Calculated properties

Formula, Symmetry, Case, observed, Method, Remark, Result
ordered MgSe₀.₇₅Te₀.₂₅, #156, -, -, DFT (PBEsol), -, ΔEf -1.11 eV atom⁻¹
L12 Ir₃Sc, #221, -, -, DFT (r2SCAN), without LO-TO splitting, highest-frequency Γ mode without LO–TO splitting 261 cm^-1
2H-molybdenum diselenide, -, at 1 GPa, "MoSe2 (P63/mmc) at ambient pressure: C11 191 GPa (single crystal, micro-Brillouin light scattering), C12 49 GPa (single crystal, micro-Brillouin light scattering)", DFT-LDA, -, modulus of rigidity (Hill average) 43.65 GPa; Hill-averaged Young's modulus 106.2 GPa; C11 200.5 GPa; C12 48.66 GPa; C13 19.08 GPa
TeSe₅, #5, C2 order with 33% unlike pairs, -, DFT-LDA, doubtful: it includes the strain energy of another functional's geometry, ΔEf 0.01 eV atom⁻¹
hexagonal tungsten mononitride, #187, at 16 GPa, WN (P-6m2) at ambient pressure: volume 10.23 Å³/atom (diffraction), PET-MAD-S 1.6 (machine-learned potential), -, V/N 9.7 Å3/atom
ordered Sn₀.₂Si₀.₈C, #160, -, -, MACE-MPA-0 (machine-learned potential), -, modulus of rigidity (Hill average) 124.8 GPa; Hill-averaged Young's modulus 307.2 GPa; C11 372.7 GPa; C12 107.1 GPa; C13 78.91 GPa; C33 433.7 GPa
V2TaNbO8, C2/m, +1.5% uniaxial strain along [100], -, MACE-MPA-0 (machine-learned potential), -, V/N 11.6 Å3/atom
Fe₂Co₄CdSi (iron cobalt cadmium silicide), #166, -, -, PET-OMat-S (machine-learned potential), -, ΔEf -0.09 eV atom⁻¹
W₅GeSi₂, #46, +2.4% biaxial strain in the (100) plane, -, DFT (PBEsol), "doubtful: the average over energy may be far from the value at the Fermi level itself, and can even change the other way", average DOS within approximately ±0.4 eV of the Fermi level 0.564 states/eV per atom
AlGaPSb, Pm, -, -, DFT (r2SCAN), -, "calculated direct gap Eg,dir 0.779 eV"
α-magnesium, -, at 1 GPa, -, DFT (r2SCAN), doubtful, average Fermi velocity 9.210 10⁵ m/s
Pd2AuNiGe2, P-6m2, -, -, optB86b-vdW, -, average DOS within approximately ±0.2 eV of the Fermi level 0.531 states/eV per atom